Computed values

crystal  symmetry  case  method  atomic volume [Å³/atom]  experiment
Pu2SOF2  P-4m2  P-4m2 order with 67% unlike pairs  SevenNet-l3i5 (machine-learned potential)  17.3  -
MgSrCaFeO6  No. 216  -  r2SCAN  12.5  -
Mo2W5  No. 166  -  r²SCAN+D3(BJ)-ATM+SOC  15.8  -
Ga2AlNAs2  P3m1  -  r2SCAN  18.8  -
CdZnSeTe  No. 160  -  PBE0  28.9  -
Nb5Pb  Cmmm  -1% biaxial strain in the (010) plane  r2SCAN  18.7  -
K2Ta2Se3S  P3m1  -  MS-B86bl  22.3  -
HfNb5WN7  I4mm  -  PBEsol  10.6  -
K2TlAs  Amm2  -  PBEsol  35.3  -
Ca2MnS3  No. 12  at 4 gigapascals  PBEsol  19.1  -
SrCaSn4O10  No. 1  -  PBEsol  13.5  -
UNi4Al  F-43m  +2% biaxial strain in the (001) plane  PBEsol  13.3  -
SiCl4  No. 217  -  r²SCAN+rVV10  31.5  -
Au2Al2SeTe3  No. 5  -  SevenNet-0 (machine-learned potential)  29.6  -
MgSn2HgSe4  P2/m  -  PET-OMat-S (machine-learned potential)  25.4  -
Ti3Fe2Pd  No. 123  -  LDA  13.0  -
CaInBr3  No. 62  -  LDA  29.4  -
Ta5VPd2  P-4m2  -  PBEsol  16.4  -
Mg4ZrAg5  P4/mmm  -1% biaxial strain in the (110) plane  r2SCAN  18.1  -
BaSrZr2As4O16  No. 12  -  PBEsol  15.5  -
Fe2Si  No. 164  +1.6% [0001] uniaxial strain  LDA  10.2  -
CH4N2S  No. 26  at 4 gigapascals  MACE-MPA-0+D3(BJ) (machine-learned potential)  9.1  -
K2LiScBr6  No. 87  +0.75% (001) biaxial strain  HSE06  30.4  -
Zr2GeC MAX phase  No. 194  -  r2SCAN  16.6  -
Cs2PdBi2  No. 63  -  r2SCAN  41.9  -
ZnPb4S4Se  No. 160  -  r2SCAN  25.3  -
Mg3Hg2Zn3S8  No. 156  -  HSE06  22.4  -
TiV3In2Ge2  P3m1  -  r²SCAN+D3(BJ)  17.4  -
Cu2HgSnSeS2Te  No. 8  -  PET-OMAD-S (machine-learned potential)  23.6  -
Ga3AlP2As2  No. 42  -  PBEsol  21.4  -
tetragonal YNbO4  No. 88  -1% (001) biaxial strain  PBEsol  12.0  unstrained YNbO4 (C2/c): volume = 12.22 Å³/atom (diffraction)
MnO3Cl  No. 36  -  rVV10  16.7  -